DFT results

DFT (PBEsol) predicts that stannite Cu2ZnGeS4 (ε_[001] = +0.8%, uniaxial) has a calculated band gap of 0.39 eV. Experimentally, unstrained Cu2ZnGeS4 (stannite, I-42m) has a band gap of 2.25 eV (300 K, direct). r2SCAN meta-GGA predicts that Y2IrSi (Amm2) (ε_[001] = -2%, uniaxial) has a calculated band gap of 0.00 eV. rSCAN gives HfNb2O7 (Pa-3) a calculated band gap of 4.21 eV. RS-DDH gives MgGa2Se4 (I-4) a calculated band gap of 3.08 eV. Measurements on it find a band gap of 2.96 eV (defect chalcopyrite-like, tetragonal, powder, 300 K, UV-Vis-NIR diffuse reflectance). rev-vdW-DF2 predicts that Ta2WMoP4 (Amm2) has a calculated band gap of 0.00 eV. r2SCAN-L predicts that CdO (Fm-3m) (ε_[001] = -0.8%, uniaxial) has a calculated band gap of 0.00 eV. In the lab, unstrained CdO (Fm-3m) shows an optical gap of 2.3 eV (direct). HSE12s predicts that BaY2O4 (Cmcm) (constrained to the BaLa2O4 lattice) has a calculated band gap of 4.81 eV. DFT (PBEsol) gives BaSrTe2 (R-3m) (ε_[11-20] = -1.5%, uniaxial) a calculated band gap of 1.42 eV. r2SCAN meta-GGA gives Ga4NP2Bi (Pmm2) a calculated band gap of 0.00 eV. DFT (PBEsol) predicts that LaPd4In2 (I4/mmm) has a calculated band gap of 0.00 eV. HSE06 hybrid DFT predicts that TiO2-II (Pbcn) (+1.8% shear strain between [001] and [100]) has a calculated band gap of 4.19 eV. As measured, TiO2 (Pbcn) has a band gap of 3.18 eV (powder, nanostructure, valence-loss EELS and UV-VIS diffuse reflectance). r2SCAN+D4 predicts that Al4CN2O (I-42m) has a calculated band gap of 2.48 eV. HISS predicts that TaNi2Ga (P4/mmm) has a calculated band gap of 0.00 eV. HSE06 hybrid DFT gives Ba2CaS3 (Immm) a calculated band gap of 3.09 eV. SCAN predicts that L12 CrPt3 (Pm-3m) has a calculated band gap of 0.00 eV. HSEsol predicts that Sn3Ge5 (Pmm2) has a calculated band gap of 0.00 eV. HSE06 hybrid DFT gives HfSe (P63/mmc) (constrained to the TiSe lattice) a calculated band gap of 0.00 eV. r2SCAN meta-GGA predicts that AgSnSeF (P4/nmm) has a calculated band gap of 1.22 eV. GW (G₀W₀@PBEsol) predicts that CsCl-type RhAl (-3% equibiaxial strain in (110), other strain components zero) has a calculated band gap of 0.00 eV. r2SCAN+rVV10 gives Sr2Pb4Te5S (C2/m) a calculated band gap of 1.50 eV. GW (G₀W₀@r2SCAN) predicts that Na4Be4AsP3 (I4mm) (at 3 GPa) has a calculated band gap of 2.53 eV. r2SCAN+rVV10 gives Ru3Sn2Si (Cmmm) a calculated band gap of 0.00 eV. r2SCAN+D3(BJ) gives CuGa2AsSe2 (I-4m2) a calculated band gap of 0.26 eV. HSE06 hybrid DFT predicts that GeSi3 (P-6m2) (constrained to the SnSi3 lattice) has a calculated band gap of 1.01 eV. rMGGAC predicts that HgCdSTe (P3m1) has a calculated band gap of 0.62 eV. HSE06 hybrid DFT gives SiRu2O6 (P-31m) a calculated band gap of 0.00 eV. M06-SX predicts that RhRu2Al3 (P4/mmm) has a calculated band gap of 0.00 eV. r2SCAN+D3(BJ)-ATM predicts that In5Ga2P5As2 (R3m) ((0001)-plane biaxial strain: -1.5%) has a calculated band gap of 0.61 eV. MS-B86bl predicts that CaCu4P2 (R-3m) has a calculated band gap of 0.00 eV. DFT (PBEsol) gives YBiO4 (I41/amd) a calculated band gap of 0.89 eV. r2SCAN meta-GGA gives KGeSb (P63mc) a calculated band gap of 0.54 eV. HSE03 predicts that Cu2HgSiSTe3 (Cm) has a calculated band gap of 0.74 eV.